Calculated properties

We ran r2SCAN on Rb3MnO4 (I-42m, no. 121) (at p = 1 GPa) and found that its average volume per atom is 20.2 A^3/atom.
When W4Se6TeS (P1, no. 1) is calculated with mBEEF (remark: doubtful: it includes the strain energy of another functional's geometry), the formation energy from the elements is -0.35 eV per atom.
We ran SOGGA on Au3In (Pmmn, no. 59) (under biaxial strain of +2.25% in the (001) plane) and found that its average volume per atom is 17.8 A^3/atom. When unstrained Au3In (Pmmn) is measured, the volume is 17.98 Å³/atom (diffraction).
We ran DD-r²SCANH on CsZnCdBO3Cl2 (R3, no. 146) (at p = 0.5 GPa) and found that its calculated lowest direct bandgap is 7.616 eV.
When SnHg5Se3TeS2 (Cm, no. 8) is calculated with r2SCAN, the average DOS within approximately ±0.4 eV of the Fermi level is 0.235 states/eV per atom.
We ran MACE-MPA-0+D3(BJ) (machine-learned potential) on AgCd2AlTe4 (I-42m) and found that its average volume per atom is 32.6 A^3/atom.
When Rh2Au4In7Sn (Pm) is calculated with PET-OMat-S (machine-learned potential), the Hill-averaged shear modulus GH is 17.32 GPa, the modulus of elasticity (Hill average) is 47.79 GPa, the VRH Poisson's ratio is 0.380, the longitudinal wave velocity of the polycrystalline aggregate is 3.009 km s⁻¹, the transverse acoustic velocity vT in polycrystalline form is 1.324 km s⁻¹ and the θD from the mean sound velocity is 156.5 K.
We ran HSE06 on InAl4As4Sb (R3m, no. 160) and found that its average volume per atom is 25.2 A^3/atom.
When Co2NiGa3 (P4/mmm, no. 123) (under biaxial strain of -1.5% in the (001) plane) is calculated with OFR2, the average volume per atom is 11.5 A^3/atom.
When CaRhPdGe2 (I-4m2, no. 119) is calculated with HSE06 (remark: without LO-TO splitting), the highest optical phonon frequency at Γ is 242 1/cm.
We ran PBEsol on Sb8O8Te3S (P4/mmm) and found that its average DOS within approximately ±0.4 eV of the Fermi level is 0.131 states/eV per atom.
When Ta3Ni4 (I4/mmm, no. 139) ((110) biaxial strain, ε∥ = +1.6%, ε⊥ = 0) is calculated with r2SCAN, the average DOS within approximately ±0.2 eV of the Fermi level is 0.469 states/eV per atom, the strain energy Es is 11.44 meV atom⁻¹ and the direction-averaged in-plane stress σip (positive for tension) is 7.995 GPa.
When K2ZrTaO6 (Fm-3m, no. 225) ((001) biaxial strain, ε∥ = +2.25%, ε⊥ = 0) is calculated with r2SCAN, the average nearest-neighbor distance ⟨dNN⟩ is 2.200 Å, the shortest bond length from O to its first coordination sphere is 1.990 Å and the maximum first-shell O–neighbour separation r_max is 2.156 Å.
When Cu3Pd3In2SnSb (Pm, no. 6) (under biaxial strain of +1% in the (001) plane) is calculated with r2SCAN (remark: doubtful), the strain energy Es is 1.764 meV atom⁻¹.
We ran HSE06 on HfSi3C2Ge2 (P-4m2, no. 115) and found that its calculated bandgap energy is 0.00 eV.
We ran PBEsol on Al2TaNbO8 (Pnc2, no. 30) (at p = 12 GPa) and found that its calculated bandgap energy is 3.10 eV.